Task: estimate the r2SCAN result for V₃Ni₄Pt (I4/mmm, no. 139).
Answer: field gradient Vzz (Ni) 1.40 ×10²¹ V/m², field gradient's asymmetry (Ni) 0.81, quadrupole coupling size (Ni) 5.47 MHz and highest NQR line (Ni) 3.02 MHz

Q: What does r2SCAN+rVV10 give for C20H25NO4 (P1)?
A: The field gradient Vzz (N) is -11.0 ×10²¹ V/m², the field gradient's asymmetry (N) is 0.11, the quadrupole coupling size (N) is 5.42 MHz and the highest NQR line (N) is 4.21 MHz.

Q: What does r2SCAN give for TaMnRu₂ (P4/mmm, no. 123)?
A: The field gradient Vzz (Ta) is -3.78 ×10²¹ V/m², the field gradient's asymmetry (Ta) is 0.00, the quadrupole coupling size (Ta) is 290 MHz, the highest NQR line (Ta) is 62.1 MHz, the field gradient Vzz (Mn) is -0.18 ×10²¹ V/m² and the field gradient's asymmetry (Mn) is 0.00.

Task: estimate the r2SCAN result for Y₂BiO₂ (I4/mmm, no. 139).
Answer: field gradient Vzz (O) 1.08 ×10²¹ V/m², field gradient's asymmetry (O) 0.00, quadrupole coupling size (O) 0.670 MHz and highest NQR line (O) 0.201 MHz

Q: What does r2SCAN give for Ra2AmSbO6 (R-3m)?
A: The field gradient Vzz (O) is 7.18 ×10²¹ V/m², the field gradient's asymmetry (O) is 0.04, the quadrupole coupling size (O) is 4.45 MHz and the highest NQR line (O) is 1.33 MHz.

Task: estimate the r2SCAN result for Ag₂BiScSe₄ (P2/m, no. 10).
Answer: field gradient Vzz (Bi) 2.27 ×10²¹ V/m², field gradient's asymmetry (Bi) 0.65, quadrupole coupling size (Bi) 23.2 MHz, highest NQR line (Bi) 3.73 MHz, field gradient Vzz (Sc) 0.52 ×10²¹ V/m² and field gradient's asymmetry (Sc) 0.29

Q: What does r2SCAN give for Hf6MnIn2 (P-62m)?
A: The field gradient Vzz (Mn) is 8.53 ×10²¹ V/m², the field gradient's asymmetry (Mn) is 0.00, the quadrupole coupling size (Mn) is 68.0 MHz, the highest NQR line (Mn) is 20.4 MHz, the field gradient Vzz (In) is 17.2 ×10²¹ V/m² and the field gradient's asymmetry (In) is 0.02.

Q: What does r2SCAN+rVV10 give for Ba2MgAu3Sb4 (P-4m2)?
A: The field gradient Vzz (Ba) is 3.26 ×10²¹ V/m², the field gradient's asymmetry (Ba) is 0.25, the quadrupole coupling size (Ba) is 18.6 MHz, the highest NQR line (Ba) is 9.39 MHz, the field gradient Vzz (Mg) is -0.54 ×10²¹ V/m² and the field gradient's asymmetry (Mg) is 0.00.

Q: What does r2SCAN give for GdCoAl4Si2 (P4/mmm)?
A: The field gradient Vzz (Si) is 0.95 ×10²¹ V/m² and the field gradient's asymmetry (Si) is 0.08.

Q: What does r2SCAN+rVV10 give for C₁₇H₁₅BrN₂O₃ (P1̄, no. 2)?
A: The field gradient Vzz (Br) is 74.3 ×10²¹ V/m², the field gradient's asymmetry (Br) is 0.11, the quadrupole coupling size (Br) is 555 MHz and the highest NQR line (Br) is 278 MHz.

Task: estimate the r2SCAN+rVV10 result for C₁₄H₂₆Cl₄Hg₂N₂O₄P₂S₂ (P1̄, no. 2).
Answer: field gradient Vzz (N) -8.39 ×10²¹ V/m², field gradient's asymmetry (N) 0.32, quadrupole coupling size (N) 4.15 MHz, highest NQR line (N) 3.44 MHz, field gradient Vzz (P) -2.16 ×10²¹ V/m² and field gradient's asymmetry (P) 0.38

Task: estimate the r2SCAN result for Zn₂SnTa₂O₈ (C2/c, no. 15).
Answer: field gradient Vzz (Ta) -9.50 ×10²¹ V/m², field gradient's asymmetry (Ta) 0.88, quadrupole coupling size (Ta) 728 MHz and highest NQR line (Ta) 143 MHz

Task: estimate the r2SCAN result for Hf₅Co₂ (C2/c, no. 15).
Answer: field gradient Vzz (Co) 5.35 ×10²¹ V/m², field gradient's asymmetry (Co) 0.75, quadrupole coupling size (Co) 54.4 MHz and highest NQR line (Co) 11.0 MHz

Q: What does r2SCAN give for Au5Zn4Sn (P4/mmm)?
A: The field gradient Vzz (Sn) is 1.77 ×10²¹ V/m² and the field gradient's asymmetry (Sn) is 0.00.

Q: What does r2SCAN give for Co₂Si₃P (P4̄m2, no. 115)?
A: The field gradient Vzz (Co) is 2.32 ×10²¹ V/m², the field gradient's asymmetry (Co) is 0.94, the quadrupole coupling size (Co) is 23.6 MHz, the highest NQR line (Co) is 4.57 MHz, the field gradient Vzz (P) is 0.04 ×10²¹ V/m² and the field gradient's asymmetry (P) is 0.00.

Q: What does r2SCAN+rVV10 give for Ca₂BiSb₂ (P4/mbm, no. 127)?
A: The field gradient Vzz (Ca) is 2.05 ×10²¹ V/m², the field gradient's asymmetry (Ca) is 0.39, the quadrupole coupling size (Ca) is 2.03 MHz, the highest NQR line (Ca) is 0.428 MHz, the field gradient Vzz (Bi) is -68.0 ×10²¹ V/m² and the field gradient's asymmetry (Bi) is 0.00.

Q: What does r2SCAN give for LaYbAl₃O₇ (P2₁, no. 4)?
A: The field gradient Vzz (La) is -17.4 ×10²¹ V/m², the field gradient's asymmetry (La) is 0.27, the quadrupole coupling size (La) is 86.7 MHz and the highest NQR line (La) is 18.4 MHz.

Q: What does r2SCAN give for CaAgAu₂Ga (I4̄m2, no. 119)?
A: The field gradient Vzz (Ga) is -1.81 ×10²¹ V/m², the field gradient's asymmetry (Ga) is 0.00, the quadrupole coupling size (Ga) is 7.47 MHz and the highest NQR line (Ga) is 3.73 MHz.

Task: estimate the r2SCAN result for TiRh₄ (I4/m, no. 87).
Answer: field gradient Vzz (Ti) 0.70 ×10²¹ V/m², field gradient's asymmetry (Ti) 0.00, quadrupole coupling size (Ti) 4.20 MHz, highest NQR line (Ti) 0.900 MHz, field gradient Vzz (Rh) 2.54 ×10²¹ V/m² and field gradient's asymmetry (Rh) 0.45

Q: What does r2SCAN give for Ti5Sn3S (P63/mcm)?
A: The field gradient Vzz (Sn) is 14.0 ×10²¹ V/m², the field gradient's asymmetry (Sn) is 0.89, the field gradient Vzz (S) is -2.60 ×10²¹ V/m², the field gradient's asymmetry (S) is 0.00, the quadrupole coupling size (S) is 4.37 MHz and the highest NQR line (S) is 2.18 MHz.

Q: What does r2SCAN give for BaCO3 (Pmmn)?
A: The field gradient Vzz (Ba) is 11.1 ×10²¹ V/m², the field gradient's asymmetry (Ba) is 0.55, the quadrupole coupling size (Ba) is 63.3 MHz, the highest NQR line (Ba) is 33.2 MHz, the field gradient Vzz (C) is 2.92 ×10²¹ V/m² and the field gradient's asymmetry (C) is 0.02.
In experiments on BaCO3 (Pnma), the field gradient asymmetry is 0.33 (for Ba, by nuclear magnetic resonance) and the quadrupole coupling is 17.4 MHz (for Ba, for ¹³⁷Ba, by nuclear magnetic resonance).

Task: estimate the r2SCAN result for Ca₂LaZn₂Ga₂ (R3̄m, no. 166).
Answer: field gradient Vzz (Ga) 5.39 ×10²¹ V/m², field gradient's asymmetry (Ga) 0.00, quadrupole coupling size (Ga) 22.3 MHz and highest NQR line (Ga) 11.1 MHz

Task: estimate the r2SCAN result for SrZn₂N₂ (P3̄m1, no. 164).
Answer: field gradient Vzz (Sr) -6.56 ×10²¹ V/m², field gradient's asymmetry (Sr) 0.00, quadrupole coupling size (Sr) 48.4 MHz, highest NQR line (Sr) 8.07 MHz, field gradient Vzz (Zn) 2.47 ×10²¹ V/m² and field gradient's asymmetry (Zn) 0.00

Task: estimate the r2SCAN+U result for Mg30FeCrO32 (Pmmm).
Answer: field gradient Vzz (Fe) 16.6 ×10²¹ V/m², field gradient's asymmetry (Fe) 0.06, field gradient Vzz (Cr) 9.80 ×10²¹ V/m², field gradient's asymmetry (Cr) 0.69, quadrupole coupling size (Cr) 35.5 MHz and highest NQR line (Cr) 19.1 MHz

Task: estimate the r2SCAN+rVV10 result for (H5O2)2(SO4) (P-421c).
Answer: field gradient Vzz (S) 0.114 ×10²¹ V/m², field gradient's asymmetry (S) 0.00, quadrupole coupling size (S) 0.192 MHz and highest NQR line (S) 0.096 MHz

Q: What does r2SCAN give for Ag₂ZnGa (Imm2, no. 44)?
A: The field gradient Vzz (Ga) is -4.65 ×10²¹ V/m², the field gradient's asymmetry (Ga) is 0.16, the quadrupole coupling size (Ga) is 19.2 MHz and the highest NQR line (Ga) is 9.65 MHz.

Task: estimate the r2SCAN+U result for Fe₁₀OF₁₉ (Amm2, no. 38).
Answer: field gradient Vzz (O) -3.90 ×10²¹ V/m², field gradient's asymmetry (O) 0.49, quadrupole coupling size (O) 2.41 MHz and highest NQR line (O) 0.694 MHz

Q: What does r2SCAN give for Hf₂AlBi₃ (P4̄m2, no. 115)?
A: The field gradient Vzz (Hf) is 5.23 ×10²¹ V/m², the field gradient's asymmetry (Hf) is 0.31, the quadrupole coupling size (Hf) is 426 MHz, the highest NQR line (Hf) is 90.4 MHz, the field gradient Vzz (Al) is -3.79 ×10²¹ V/m² and the field gradient's asymmetry (Al) is 0.00.

Q: What does r2SCAN give for YAu₆In₂ (C2/m, no. 12)?
A: The field gradient Vzz (Y) is -4.94 ×10²¹ V/m², the field gradient's asymmetry (Y) is 0.67, the field gradient Vzz (In) is 3.95 ×10²¹ V/m², the field gradient's asymmetry (In) is 0.86, the quadrupole coupling size (In) is 73.7 MHz and the highest NQR line (In) is 11.5 MHz.

Q: What does r2SCAN give for Mg6In2Al (P-62m)?
A: The field gradient Vzz (In) is 12.3 ×10²¹ V/m², the field gradient's asymmetry (In) is 0.00, the quadrupole coupling size (In) is 229 MHz, the highest NQR line (In) is 38.2 MHz, the field gradient Vzz (Al) is 1.95 ×10²¹ V/m² and the field gradient's asymmetry (Al) is 0.00.

Task: estimate the r2SCAN result for Ho3Mn3Ga2Si (P-62m).
Answer: field gradient Vzz (Mn) 3.06 ×10²¹ V/m², field gradient's asymmetry (Mn) 0.96, quadrupole coupling size (Mn) 24.4 MHz, highest NQR line (Mn) 6.49 MHz, field gradient Vzz (Ga) 2.85 ×10²¹ V/m² and field gradient's asymmetry (Ga) 0.81

Q: What does r2SCAN+U give for MnAsO₂ (P1̄, no. 2)?
A: The field gradient Vzz (Mn) is 1.53 ×10²¹ V/m², the field gradient's asymmetry (Mn) is 0.37, the quadrupole coupling size (Mn) is 12.2 MHz, the highest NQR line (Mn) is 3.56 MHz, the field gradient Vzz (As) is 23.9 ×10²¹ V/m² and the field gradient's asymmetry (As) is 0.02.